Simulation summary

Calculations on a two-dimensional crystal of Se3 Te1 W2 (uniaxial strain of +1.5% in the sheet plane, transverse to the shortest primitive vector) with Stillinger-Weber (force field) yield a strain energy E<sub>s</sub> of 2.554 meV/atom and a 2D uniaxial stress σ (positive in tension) of 1.671 N/m. Calculations on osbornite (titanium mononitride) ((001) plane strained biaxially by +1%) with RPBE yield an average DOS within approximately ±0.2 eV of the Fermi level of 0.449 states/eV per atom, an average electron speed at the Fermi level of 6.736 10⁵ m/s, a strain energy E<sub>s</sub> of 3.710 meV/atom and an average in-plane stress (tensile positive) of 5.711 GPa. Experimentally, VBr2 (P-3m1) has a bulk modulus of 23.9 GPa. With PET-OMat-S+D3(BJ) (machine-learned potential), we obtain for VBr2 (space group P-3m1) (remark: not the ground state) a bulk modulus B of 27 GPa. With HSE06@PBE, we obtain for Ag1 K1 Na2 O2 (space group No. 107) a calculated E<sub>g</sub> of 3.3 eV. With PET-OMat-S (machine-learned potential), we obtain for TiMoCo4 (space group F-43m) a v<sub>L</sub> (polycrystal) of 6.240 km s⁻¹, a S-wave velocity of the polycrystalline material of 3.508 km s⁻¹ and a Debye temperature from elastic constants of 506.7 K. As measured, In (I4/mmm) has a volume of 25.49 Å³/atom (diffraction). With DFT-PBE, we obtain for fcc indium an atomic volume of 27 Å³/atom. Calculations on As1 Ni2 P1 Se6 (space group No. 8) ((001) plane strained biaxially by -3.6%) with rev-vdW-DF2 yield an atomic volume of 20 Å³/atom. Calculations on S7 Te1 W4 (space group No. 8) (ε = +1.6% along [100], all other strain components zero) with PBE+D3(BJ) yield a calculated minimum direct band gap of 1.543 eV. Calculations on Hf1 N4 Nb2 Ti1 (space group No. 25) ((001) plane strained biaxially by +0.75%) with DFT-PBEsol yield a unit-cell parameter a of 3.104 Å, a lattice constant b of 4.405 Å, a c-axis lattice parameter of 6.169 Å, a mass per unit volume of 9.216 g/cm³, a mean nearest-neighbor separation of 2.166 Å and a distance from niobium to the closest atom in its first coordination shell of 2.188 Å. With DFT-PBE, we obtain for Ca1 O6 Pb1 Zr2 (space group No. 123) (remark: doubtful) a direction-averaged hole mass m<sub>h</sub> (harmonic mean) of 1.627 m₀. Calculations on Al1 In2 N3 (space group No. 71) (using the Sc<sub>2</sub>AlN<sub>3</sub> cell parameters) with optB88-vdW (remark: doubtful) yield a conduction-band effective mass of 0.30 m₀. With rev-vdW-DF2, we obtain for SnGeO2 (space group P4/nmm) an atomic volume of 16 Å³/atom.